formula; space group; system; theory; remark; volume [Å³ per atom]; observed
rhombohedral LuBiO3; R-3; -; r²SCAN; -; 14.9; -
hexagonal SrPtSb; P6_3/mmc; -; r²SCAN+rVV10; -; 26.9; -
trigonal HfPtSSe3; P3m1; +1.5% (0001) biaxial strain; HSE06+D3; -; 23.3; -
trigonal Cu2HfP2; P-3m1; under 2 GPa; PET-MAD-S 1.6 (machine-learned potential); -; 15.0; -
rhombohedral Bi4Se2S; R-3m; under 1.5 GPa; rVV10; -; 29.9; -
cubic HfTaNbIr; F-43m; -; r²SCAN; -; 17.3; -
monoclinic Mg2LaYNi4Ga4; C2/m; -; PET-OMat-S (machine-learned potential); -; 17.5; -
trigonal Cs3Ta2BiO9; P-3m1; -; SCAN+rVV10; -; 14.4; -
tetragonal Zr3Pt3Ge2C; I-4m2; -; rev-vdW-DF2; -; 18.8; -
inverse Heusler Fe2CoGa; -; -; revTPSS; -; 11.2; Fe2CoGa (Fm-3m): volume = 11.99 Å³/atom (diffraction)
cubic MoN2; Fd-3m; -; BLYP; -; 26.4; -
MgLa2ZrO; P4/mmm; -; r²SCAN; -; 24.2; -
trigonal Na2ThP2; P-3m1; under uniaxial strain of +1.5% in the [0001] direction; PBEsol; -; 24.2; -
LaPdAg2; R3m; -; r²SCAN+D3(BJ)-ATM; -; 22.1; -
MgLaGa2; P4/mmm; -; MACE-MPA-0 (machine-learned potential); -; 23.8; -
Na2BaSrAs2; P-4m2; -; r²SCAN+SOC; -; 33.0; -
tetragonal Hf4NiAl; I422; -; PBEsol; -; 18.4; -
cubic HfCu3; Pm-3m; -; PBEsol; -; 14.2; -
rhombohedral PtCoO2; R-3m; -; HISS; -; 10.1; -
orthorhombic KHg2InSe4; I222; -; PET-MAD-S 1.6+D3(BJ) (machine-learned potential); -; 30.2; -
tetragonal Pt5Au; P4/mmm; -; r²SCAN+SOC; -; 15.6; -
orthorhombic NiAl3; Pmmm; -; EAM (force field); doubtful: it relaxed to a cell whose proportions differ from the given one's by over 8%; 15.4; -
tetragonal BaZn2Al2; P4/mmm; -; r²SCAN; -; 22.2; -
anatase TiO2; -; under uniaxial strain of +0.8% in the [001] direction; LDA; -; 11.1; unstrained TiO2 (I41/amd): volume = 11.36 Å³/atom (diffraction)
monoclinic Zr2NbMo5; C2/m; -; HSE06; -; 17.0; -
tetragonal TiCuAl; P4/nmm; -; PBEsol; -; 14.2; -
tetragonal Nb3C2; P4/mbm; -; SOGGA; -; 11.7; -
tetragonal BaMgZnGa2; I-4m2; -; PBEsol; -; 23.0; -
InGaAsP; P-4m2; -; r²SCAN-L; -; 24.3; -
tetragonal BiSeO; I4/mmm; -; SCAN+rVV10; -; 20.4; -
HfNbPd; P4/nmm; -; mBEEF; -; 17.6; -
rhombohedral ordered InSe0.75S0.25; R3m; -; r²SCAN+D3(BJ); -; 28.7; -